Compound, Symmetry, Case, Theory, Remark, Calculated band gap [eV], measured
monoclinic L-histidine (C6H9N3O2), -, -, HSE12s, -, 5.52, -
HgTiMg2, P4/mmm, -, WC, -, 0.00, -
Al2CuNiRu2, P4mm, -, PBEsol, -, 0.00, -
ordered Y2HfAs2.5P0.5, Cm, -, r²SCAN, -, 0.00, -
Sr2SnIrO6, C2/m, -, HSE06, doubtful, 1.00, -
mercury sulfide (HgS), R3m, cell parameters taken from CdS, HSE06, -, 0.48, unstrained HgS (P3221): band gap 2.0 eV
La4O3, I4/mmm, -, HSEsol, -, 0.00, -
KH2PO3S, Cm, ε_biax = +2% in the (001) plane, HSE06@PBE, -, 5.86, -
Mo2Y5O12, C2/m, "+3% [100] uniaxial strain, lateral dimensions fixed", HSE06, -, 1.34, -
NaLiZnS2, P3m1, +1.5% biaxial strain in the (0001) plane, rSCAN, -, 2.32, "unstrained NaLiZnS2 (alloy, P-3m1): band gap 3.41 eV (UV-Vis transmission)"
cubic nitrogen dioxide, Im-3, -, DD-r2SCANH, -, 6.58, -
NbSr4Sb3O14, Cm, ε_biax = +2% in the (001) plane, HSE06, -, 2.02, -
chalcopyrite-type zinc tin phosphide, -, ε_biax = +2% in the (110) plane, HSE06, -, 1.40, "ZnSnP2 (chalcopyrite, I-42d): band gap 1.45 eV (300 K, direct, undoped)"
PdSrO3, P63/mmc, cell parameters taken from SrNiO3, HSE06, -, 2.83, -
In2GaAs3, C2/m, +2% biaxial strain in the (001) plane, HSE06, -, 0.00, -
Co5Y2Sb2, P4/mmm, -, HSE06, -, 0.00, -
Ga4Al2As3Bi3, P3m1, "[11-20], [0001] shear strain component = +5.4%", PBEsol, -, 0.00, -
LiPdSr2As2, P-6m2, "+1% [010] uniaxial strain, lateral dimensions fixed", PBEsol, -, 0.00, -
InLaRb2O4, P2/m, -, r²SCAN, -, 2.41, -
SnMgO2, Pmn21, cell parameters taken from CdSnO2, PBEsol+D3, -, 2.04, -
Ni3Co4Pt, P3m1, -, PBEsol+DMFT, -, 0.00, -
Zn2Au2Ba3P4, P-3m1, pressurized to 8 GPa, LDA, -, 0.00, -
VNb3O10, P1, ε_biax = +0.8% in the (001) plane, HSE06, -, 3.42, -
AlCo4Ti5, P4/mmm, ε_biax = -1% in the (110) plane, PBEsol+DMFT, -, 0.00, -
CdBeSe2, I-42d, -, DD-RSH-CAM, -, 3.11, -
AgTa3, Cmmm, pressurized to 8 GPa, HSE12s, -, 0.00, -
Mn2NiMoO6, R3, -, r²SCAN, doubtful, 0.00, -
V4N, Pm-3m, -1% biaxial strain in the (110) plane, HSE06, -, 0.00, -
Al9Y3N2, P-3m1, on the lattice of Al9In3N2, MS-B86bl, -, 0.00, -
K6AsBi, P-6m2, ε_biax = -1% in the (10-10) plane, TPSS, -, 0.18, -
BiSF, P4/nmm, -, HSE06, -, 2.39, -
copper aluminate spinel, -, pressurized to 6 GPa, PBEsol+DMFT, -, 4.64, -